Q: What does HSE06+D3 give for As4 S3 Te3 [Cm, #8] (+2.4% equibiaxial strain in (001))?
A: The calculated band gap is 1.07 eV.

Q: What does r²SCAN give for As3 In5 P1 Sb1 [Imm2, #44]?
A: The volume is 29.2 Å³ per atom.

Task: estimate the MACE-MPA-0 (machine-learned potential) result for Mg2 O5 Te1 [C2/c, #15] (remark: without LO-TO splitting).
Answer: highest zone-center phonon 706 cm⁻¹

Q: What does PBEsol give for NpF4 (neptunium(IV) fluoride) [I41/amd, #141] (remark: doubtful)?
A: The calculated band gap is 0.00 eV.

Task: estimate the SCAN+rVV10 result for CaSiN2 (calcium silicon nitride) [I-42d, #122].
Answer: hole mass (harmonic mean over directions) 1.303 m_e

Task: estimate the r²SCAN result for Mo4 W5 [P-3m1, #164] (lattice fixed to that of Ta4W5).
Answer: calculated band gap 0.00 eV

Task: estimate the MACE-MPA-0 (machine-learned potential) result for Na1 O9 Pb3 Ta2 [P-3m1, #164].
Answer: formation energy -2.08 eV per atom

Task: estimate the MS0 result for Au2 Cu1 P1 [P4/mmm, #123] (remark: doubtful).
Answer: mean Fermi velocity 7.475 10⁵ m/s

Task: estimate the r2SCANh result for γ-gallium monoselenide [R3m, #160] (under uniaxial strain of +1.5% in the [11-20] direction, other dimensions fixed).
Answer: calculated smallest direct gap 1.809 eV
Experimentally, unstrained GaSe (R3m) has a band gap of 2.0 eV.

Task: estimate the PET-MAD-S 1.6 (machine-learned potential) result for Sr3Sb2P [P-62m] (+2.4% shear strain between [1-100] and [11-20]).
Answer: energy relative to the unstrained cell 1.264 meV/atom and shear stress 0.479 GPa

Task: estimate the r²SCAN result for Bi1 Na1 O6 Sc2 [R3, #146].
Answer: electron effective mass 0.73 electron masses

Task: estimate the r²SCAN result for As1 In4 N1 P2 [P3m1, #156].
Answer: formation energy -0.16 eV per atom